DFT results

According to rev-vdW-DF2, a neutral copper-on-sulfur antisite in famatinite Cu3SbS4 (pure-element reservoirs, 32-atom supercell) (remark: doubtful: it includes the strain energy of another functional's geometry) has a ΔE_f of 1.66 eV.
According to PBE, monoclinic Si6CGe5 in #8 has a computed bandgap energy of 0.00 eV.
At the optB88-vdW level, an ilmenite LiNbO3(0001) slab (4.7 Å thick film) shows an ionization energy of 6.79 eV.
At the PBEsol level, a Ti2InC MAX phase(11-20) slab (4.7 Å thick film) shows an E_surf of 2.39 J/m².
At the PBEsol level, germanium-site tin in orthorhombic MgCoGeO4 in #74 (on 1 of 4 sublattice sites) shows an a-axis length of 5.964 Å, a unit cell dimension b of 5.910 Å, a c-axis lattice parameter of 8.390 Å, an average distance from the dopant site to its 6 nearest neighbors of 2.072 Å and a volume change per atom of 2.799 %.
According to r2SCAN, diamond-cubic Ge has a mean atomic volume of 22.8 A^3/atom. Measurements on it find a volume of 22.64 Å³/atom (298 K, diffraction).
According to MACE-MPA-0 (machine-learned potential), monoclinic SnSi2 in #12 has a mean atomic volume of 24.9 A^3/atom.
At the PBE+D3 level, monoclinic Ag3In in #12 shows a N(E) within ~0.4 eV of E_F of 0.279 states/eV per atom.
According to PBEsol, Cd3Zn3Se3Te2S in Cm has an average distance from Te to its 4 nearest neighbors of 2.675 Å and an average distance from S to its 4 nearest neighbors of 2.411 Å.
At the bond-order (force field) level, Cd2ZnTe3 in I-4m2 shows a mean atomic volume of 31.7 A^3/atom.
At the PBEsol level, a neutral iron-on-manganese antisite in cubic FeMn in #221 (32-site supercell) shows a N(E) within ~0.4 eV of E_F of 1.277 states/eV per atom, a spin polarization around the Fermi energy of 50.10 %, a total magnetic moment per cell of 49.71 μ_B and a maximum site-projected spin moment of 2.118 μ_B.
At the PBE level, SiGeO4 in C2221 (remark: doubtful: it includes the strain energy of another functional's geometry) shows a formation energy per atom of -2.10 eV/atom.
At the PBE level, monoclinic Mn2AlAs in #4 shows a formation energy per atom of -0.21 eV/atom.
According to PBEsol, ScV2Ni2N5 in Cmmm has a computed bandgap energy of 0.00 eV.
At the PBE level, MgTe in F-43m shows an ε_s of 8.0. As measured, MgTe (β, wurtzite, P63mc) has a static permittivity of 6.1.
At the PBEsol level, Mg3Al in P63/mmc shows a crystal density of 2.018 g cm⁻³, a nearest-neighbor distance averaged over all atoms of 3.041 Å, an a-axis length of 6.173 Å, a c-axis lattice parameter of 4.980 Å, an average distance from Mg to its 12 nearest neighbors of 3.077 Å and an average distance from Al to its 12 nearest neighbors of 3.067 Å.